Computed values

AgBe₂C in P3̄m1 by DFT (r2SCAN) => crystal density 5.72 g/cc, density of states at the Fermi energy 0.162 per eV per atom
trigonal K₁.₅Na₀.₅CrO₄ by DFT (PBE) => V/N 16.7 Å3/atom; vs expt.: volume 15.96 Å³/atom (diffraction)
CrVO₃F in P1 by r2SCAN+U => crystal density 4.58 g/cc, energy relative to the most stable decomposition products 38 meV atom⁻¹
spinel hafnium(IV) nitride by DFT (PBE) => crystal density 10.47 g/cc, energy relative to the most stable decomposition products 12 meV atom⁻¹, cohesive energy per atom 7.34 eV atom⁻¹; vs expt.: Hf3N4 (cubic (c-Hf3N4), I-43d): density 13.06 g/cm³
Ba₂TaMoO₆ in Fm3̄m by PBE+U => optical dielectric constant 5.42, lowest zone-centre optical mode frequency 88 cm⁻¹, frequency of the highest optical mode at the Γ point (LO–TO splitting included) 782 cm⁻¹
cobalt arsenic sulfide in P2₁3 by DFT (r2SCAN) => crystal density 6.41 g/cc, energy relative to the most stable decomposition products 12 meV atom⁻¹, cohesive energy per atom 3.99 eV atom⁻¹; vs expt.: density 6330 kg/m³ (cobaltite)
Mo₃Ni₃SiP₂ in P6̄2m by DFT (r2SCAN) => net spin moment 0.00 μB per atom
KAlSiS₄ in I222 by DFT (r2SCAN) => V/N 26.1 Å3/atom
Y₂Bi₃O₆I₃ in Fmm2 by hybrid DFT (HSE06) => computed Eg (direct) 3.24 eV
LuMn₂ in Cmcm by DFT (r2SCAN) => crystal density 8.62 g/cc, energy relative to the most stable decomposition products 15 meV atom⁻¹, cohesive energy per atom 3.70 eV atom⁻¹, density of states at the Fermi energy 0.72 per eV per atom
Mn6PtGa in P-6m2 by DFT (r2SCAN) => ΔEf -0.30 eV atom⁻¹
KAuCO₃ in Pmma by HSE06+D3 => ΔEf -1.28 eV atom⁻¹
TiSbTe₂ in P3̄m1 by r2SCAN+D4 => net spin moment 0.00 μB per atom
barium metaniobate in Pbam by DFT (r2SCAN) => computed Eg 3.09 eV; vs expt.: BaNb2O6 (C2221): band gap 3.77 eV (powder, diffuse reflectance)
LuAlB4 in Cmmm by DFT (PBE) => V/N 9.8 Å3/atom; vs expt.: volume 9.88 Å³/atom (298 K, diffraction)
Li4AgI5 in I-4 by DFT (PBE) => crystal density 3.77 g/cc, energy relative to the most stable decomposition products 1 meV atom⁻¹, cohesive energy per atom 2.60 eV atom⁻¹